- MoS2, sheet: HSE06 calculated band gap 2.39 eV
- S₆Se₂SnW₃ (space group #6), +1% isotropic strain within the (001) plane: PBE+D3(BJ) largest S–ligand distance in the first coordination shell 2.590 angstrom, strain along the (001) plane normal -0.427 %
- Ru₂TaTi (space group #123): AM05 V/N 14.7 A^3/atom
- ordered Ge₀.₂₅Si₀.₇₅O₂ (space group #65), uniaxial strain ε = -0.75% along [010]: PET-OMat-S (machine-learned potential) V/N 8.4 A^3/atom
- rock salt ILi, -1% isotropic strain within the (001) plane: PBEsol V/N 25.3 A^3/atom; vs measured: unstrained ILi (Fm-3m): volume 27.00 Å³/atom (diffraction)
- O₉Pb₃Ti₂Zr (space group #25), (100) biaxial strain, ε∥ = +2%, ε⊥ = 0: r²SCAN (remark: doubtful) hole eff. mass (directional harmonic avg.) 0.593 m0
- ordered CrSe₀.₅Te₀.₅ (space group #31): MACE-MPA-0 (machine-learned potential) incompressibility 52 GPa
- Mg₃SeTe₂ (space group #164): PBEsol incompressibility 54 GPa
- Br₃PbTl (space group #221): PBEsol (remark: without LO-TO splitting) ω_max(Γ) 110 cm⁻¹
- Al5InWO12 (space group P1), +0.5% biaxial strain in the (001) plane: HSE06@PBE calculated band gap 4.74 eV
- half-Heusler CuMgSb, +1.5% isotropic strain within the (001) plane: AM05 (remark: without LO-TO splitting) ω_max(Γ) 222 cm⁻¹
- ordered W₀.₇₅Mo₀.₂₅ (space group #166): r²SCAN lattice parameter a 8.953 angstrom, unit-cell parameter c 2.750 angstrom, calculated density 16.90 g/cm^3, mean nearest-neighbour distance 2.742 angstrom, smallest first-neighbour distance of molybdenum 2.742 angstrom, largest Mo–ligand distance in the first coordination shell 2.750 angstrom
- langasite-type Ba₃Ga₃NbO₁₄Si₂: PBEsol hole eff. mass (directional harmonic avg.) 3.074 m0
- Zn3GeO4 (space group R3m), -1% biaxial strain in the (0001) plane: rev-vdW-DF2 calculated band gap 0.31 eV
- HfTa2C3 (space group Immm), -1.5% biaxial strain in the (001) plane: PET-OMAD-S (machine-learned potential) V/N 11.1 A^3/atom
- ordered HfSn₀.₅Si₀.₅O₄ (space group #35): r²SCAN lattice parameter a 6.547 angstrom, unit cell dimension b 6.589 angstrom, unit-cell parameter c 6.171 angstrom, calculated density 7.882 g/cm^3, mean nearest-neighbour distance 1.912 angstrom
- CdO₃Zn₂ (space group #156): WC (remark: doubtful: it includes the strain energy of another functional's geometry) ΔHf -1.34 eV/atom
- LuGa2AlO6 (space group R3): PBEsol V/N 10.3 A^3/atom
- In4SbP3 (space group P-43m), +2.4% biaxial strain in the (001) plane: PBE lowest optical-branch frequency at the BZ center (negative for an imaginary mode) 62.94 cm⁻¹
- L12 MnPt₃ (space group #221): LDA density of electronic states g(E) within roughly 0.2 eV on either side of the Fermi level 0.891 states/eV per atom, spin polarization near the Fermi level 37.77 %, maximum spin magnetic moment on a single atom 3.423 μB; vs measured: ordered moment 3.6 μB (Cu3Au type, for Mn, 77 K, neutron diffraction and magnetization)
- ordered In₀.₅Ga₀.₅Se₀.₂₅Te₀.₇₅ (space group #25), +4.5% [001]/[100] shear strain: PBE density of electronic states g(E) within roughly 0.2 eV on either side of the Fermi level 0.425 states/eV per atom
- rhombohedral SbI3 (space group R-3), +1% biaxial strain in the (0001) plane: PBE+D3(BJ) strain along the (0001) plane normal -0.620 %
- ordered Hf₀.₅Zr₀.₅N (space group #187): PET-OMAD-S (machine-learned potential) G_Hill 149.2 GPa, E_Hill 369.7 GPa, elastic tensor component C11 445.1 GPa, elastic tensor component C12 149.4 GPa, elastic tensor component C13 119.1 GPa, elastic tensor component C33 457.6 GPa
- ordered Hf₁.₅Zr₀.₅CN (space group #139), -0.75% isotropic strain within the (001) plane: PBEsol calculated band gap 0.00 eV